HSE06 run on Co3Si(1 0 0) [Pmmn, No. 59], 4.0-Å-thick slab finished: net magnetic moment μ = 1.50 μ_B/atom
r2SCAN run on CoGa3Ge2La3(10-10) [P-62m, No. 189], 6.2-Å-thick slab finished: net magnetic moment μ = 0.06 μ_B/atom
LDA run on Ce2YCd9 [Immm] finished: net magnetic moment μ = 0.15 μ_B/atom
PBEsol run on O2V(R), (1 0 0) surface, 4.5-Å-thick slab finished: net magnetic moment μ = 0.33 μ_B/atom
rSCAN run on Heusler AlCo2Nb [Fm-3m, No. 225] finished: net magnetic moment μ = 0.50 μ_B/atom; vs experiment: saturation moment per atom 0.3375 μB
HISS run on FeNi2(0 0 1) [Cmcm, No. 63], 8.7-Å-thick slab (remark: doubtful: the cells may be in different spin or electronic states, so their differences needn't come from the stated change) finished: net magnetic moment μ = 1.67 μ_B/atom
vdW-DF2 run on rutile MoO2(1 0 1) [P4_2/mnm, No. 136], 10.4-Å-thick slab finished: net magnetic moment μ = 0.32 μ_B/atom
HSE06 run on Y2CrMnO6 [P21/c], (010) surface, 5.6 Å film (remark: not the ground state) finished: net magnetic moment μ = 0.70 μ_B/atom
HSE06 run on GdS2(0 0 1) [P2_1/c, No. 14], 3.9-Å-thick slab finished: net magnetic moment μ = 2.33 μ_B/atom
r2SCAN run on CoGaHfNi(1 1 0) [F-43m, No. 216], 6.3-Å-thick slab finished: net magnetic moment μ = 0.25 μ_B/atom
PBEsol+SOC run on Co4FePt(10-10) [P6/mmm, No. 191], 3.5-Å-thick slab finished: net magnetic moment μ = 1.80 μ_B/atom
r2SCAN run on Cs2HfTe10TiU2 [P2/m, No. 10] finished: net magnetic moment μ = 0.26 μ_B/atom
TASK run on PrAsO4 [I41/a] finished: net magnetic moment μ = 0.33 μ_B/atom
PBEsol+U+SOC run on Ba2Sr2Zn, (001) surface slab, ~13 Å thick, indexed on the ordered crystal's axes, outermost Sr replaced by Eu finished: net magnetic moment μ = 2.98 μ_B/atom
HSE06 run on Heusler ErPd2Sn finished: net magnetic moment μ = 0.76 μ_B/atom
PBEsol run on Au4MnY, (110) surface slab, approx. thickness 8 Å, Ag instead of the outermost Au finished: net magnetic moment μ = 0.69 μ_B/atom
HSEsol run on NiPd2Rh7 [C2, No. 5] finished: net magnetic moment μ = 1.15 μ_B/atom
HSE06 run on CoCu5Ni4(1 1 0) [C2/m, No. 12], 10.1-Å-thick slab finished: net magnetic moment μ = 0.53 μ_B/atom
PBEsol+SOC run on VSnS2Se2 [P2/m] finished: net magnetic moment μ = 0.13 μ_B/atom
HSE06 run on Fe4P2Sc [P4_2/mnm, No. 136] finished: net magnetic moment μ = 1.46 μ_B/atom
BEEF-vdW run on CoPd [P2_1/m, No. 11] finished: net magnetic moment μ = 1.09 μ_B/atom; vs experiment: CoPd (phase not stated): saturation moment per atom 1.16 μB
HSE06 run on MnNi2Sc3(1 1 0) [P4/mmm, No. 123], 6.6-Å-thick slab finished: net magnetic moment μ = 0.66 μ_B/atom
PBEsol run on Co2PdNi4 [R-3m] finished: net magnetic moment μ = 0.90 μ_B/atom
AM05+U run on BaCuO7Si2Sr [P2_1, No. 4] finished: net magnetic moment μ = 0.08 μ_B/atom
HSE06 run on CaFeGe2Ir(1 0 0) [I-4m2, No. 119], 8.1-Å-thick slab finished: net magnetic moment μ = 0.53 μ_B/atom
vdW-DF2 run on MnS2 [R-3m, No. 166] finished: net magnetic moment μ = 0.98 μ_B/atom
HSE06+D3(BJ) run on PtSSe3V [Cm, No. 8], 2D sheet, 2L finished: net magnetic moment μ = 0.17 μ_B/atom
HSE06 run on GdBi [Fm-3m], (001) surface, 15.7 Å film finished: net magnetic moment μ = 3.51 μ_B/atom
OFR2 run on Ba2O6ScTi [Fm-3m, No. 225] finished: net magnetic moment μ = 0.00 μ_B/atom
rev-vdW-DF2 run on Hf3Te8V [R-3m, No. 166], 2D sheet, 2L (remark: doubtful) finished: net magnetic moment μ = 0.13 μ_B/atom
mBEEF run on CuF6Zr(1 0 0) [C2/m, No. 12], 8.6-Å-thick slab finished: net magnetic moment μ = 0.12 μ_B/atom
PBEsol run on Mn2CrGeN [I4/mcm], (100) surface, 10.3 Å film (remark: doubtful) finished: net magnetic moment μ = 0.81 μ_B/atom